First-principles data

hybrid DFT (HSE06) predicts that WRuIr2 (space group Ama2, No. 40) has a computed band gap of 0.00 eV.

DFT-PBEsol predicts that NaScRuH6 (space group F-43m, No. 216) (in the unit cell of NaYRuH6) has an ε(0) of 28.6.

DFT-PBEsol gives TaNb2N3 (space group P31m, No. 157) a DOS near EF (about ±0.4 eV) of 0.332 states/eV per atom.

GAM predicts that VRh2Ni (space group P4/mmm, No. 123) has a lowest q = 0 optical phonon frequency ν_opt (minus sign if imaginary) of 158.8 cm-1.

DFT (r2SCAN) predicts that InAl3AsSb3 (space group P3m1, No. 156) has an E_f of -0.29 eV per atom.

r2SCAN+rVV10 predicts that ZrSe2Br2 (space group C2/m) (remark: doubtful: it includes the strain energy of another functional's geometry) has an E_f of -1.42 eV per atom.

HSE12s predicts that BaMgAu2Sn (space group F222) has a computed band gap of 0.00 eV.

DFT-PBEsol predicts that MoPt (space group Pmma) (+3.6% shear strain between [010] and [001]) (remark: without LO-TO splitting) has a top zone-centre optical mode of 229 cm-1.

MACE-MPA-0 (machine-learned potential) gives Sr4ZnIn (space group P4/mmm) a lowest q = 0 optical phonon frequency ν_opt (minus sign if imaginary) of 34.86 cm-1.

DFT (r2SCAN) predicts that TiNi2Si2 (space group P4/mbm) has a theoretical density of 6.103 g/cm^3, a ⟨dNN⟩ of 2.414 Å, a lattice parameter a of 6.848 Å, a lattice parameter c of 2.570 Å and an average of the 14 shortest interatomic distances from the Ti site of 2.784 Å.

DFT-PBEsol predicts that ScRhCuAu (space group Pmmm) has an atomic volume of 14.9 Å³/atom.

DFT (LDA) gives NbW2Mo2C5 (space group P3m1, No. 156) a DOS near EF (about ±0.2 eV) of 0.294 states/eV per atom.

r2SCAN+SOC predicts that ScAgGa (space group Imm2) has an atomic volume of 18.5 Å³/atom.

PBEsol+DMFT predicts that Na2MnSnS4 (space group I-4, No. 82) ((001) in-plane biaxial strain of +1%) has a largest screened d-shell local moment in the paramagnetic phase of 4.772 Bohr magnetons and an instantaneous d-shell moment (maximum over sites) of 4.796 Bohr magnetons.

DFT-PBEsol predicts that In3Al2AsSb4 (space group R3m, No. 160) has an atomic volume of 31.0 Å³/atom.

DFT (r2SCAN) predicts that InAlP2 (space group I-42d) (-1.5% biaxial strain in the (001) plane) has an atomic volume of 22.6 Å³/atom.

DFT-PBEsol predicts that PtCu (space group Cmcm) has a DOS near EF (about ±0.2 eV) of 0.830 states/eV per atom, an average Fermi velocity of 3.417 10⁵ m/s, an unscreened plasma energy averaged over polarisation directions of 5.684 eV and a ⟨ρλ⟩ (orientational average) of 8.168 10⁻¹⁶ Ω m².

MS-PBEl predicts that CdGaSbSe (space group R3m, No. 160) (remark: doubtful: the gap is so narrow that the bands may be inverted) has a hole effective mass mh* harmonically averaged over directions of 0.053 mₑ.

HISS gives Cs4Ca2MgZnAs4 (space group I-42m, No. 121) a computed band gap of 1.88 eV.

PET-OMAD-S (machine-learned potential) gives CaRu2BGe2 (space group P4/mmm) (remark: without LO-TO splitting) a top zone-centre optical mode of 593 cm-1.

DFT-PBEsol gives Cu3In2AlO6 (space group C2/m, No. 12) an E_f of -1.45 eV per atom.

SevenNet-l3i5 (machine-learned potential) gives FePt3 (space group I4/mmm) an atomic volume of 14.7 Å³/atom. In experiments on FePt3 (Pm-3m), the volume is 14.42 Å³/atom (diffraction).

DFT-PBEsol gives BaCa3Zn4Ge4 (space group C2/m, No. 12) (under uniaxial strain of -2.4% in the [001] direction, other dimensions fixed) a lowest q = 0 optical phonon frequency ν_opt (minus sign if imaginary) of 50.83 cm-1.

MACE-MPA-0 (machine-learned potential) predicts that MgCdHgZnO4 (space group Cm, No. 8) has an atomic volume of 14.7 Å³/atom.

SG4 gives FrScSe2 (space group P63/mmc, No. 194) an ε(0) of 16.0.

DFT-PBEsol predicts that CsRbKSb (space group F-43m, No. 216) has a VRH shear modulus G of 8.11 GPa, a Hill Young's modulus EH of 20.25 GPa, an elastic stiffness constant C11 of 19.86 GPa, an elastic stiffness constant C12 of 10.22 GPa and an elastic stiffness constant C44 of 11.49 GPa.

DFT-PBEsol predicts that C15 TaV2 (space group Fd-3m) (-0.8% biaxial strain in the (111) plane) (remark: without LO-TO splitting) has a top zone-centre optical mode of 376 cm-1.

r2SCAN+SOC predicts that Hf3NbRu2Zn2 (space group I4mm) has a DOS near EF (about ±0.4 eV) of 0.635 states/eV per atom and a ΔH_mix relative to Hf2RuZn (P4/mmm) and Nb2RuZn (P4/mmm) of 22.77 meV atom⁻¹.

hybrid DFT (HSE06) predicts that Ti3Se (space group R-3c, No. 167) has an atomic volume of 18.3 Å³/atom.

DFT (r2SCAN) predicts that CaMgPd2O6 (space group Amm2, No. 38) has an atomic volume of 10.6 Å³/atom.

DFT (r2SCAN) predicts that HfGe5N8 (space group I-4, No. 82) (remark: doubtful: the cell and its end members may not have kept one structure) has a ΔH_mix relative to Hf3N4 (I-43d) and Ge3N4 (I-43d) of 76.14 meV atom⁻¹.

PET-OMat-S (machine-learned potential) gives Hf2Sn (space group P63/mmc, No. 194) a bulk elastic modulus of 115 GPa.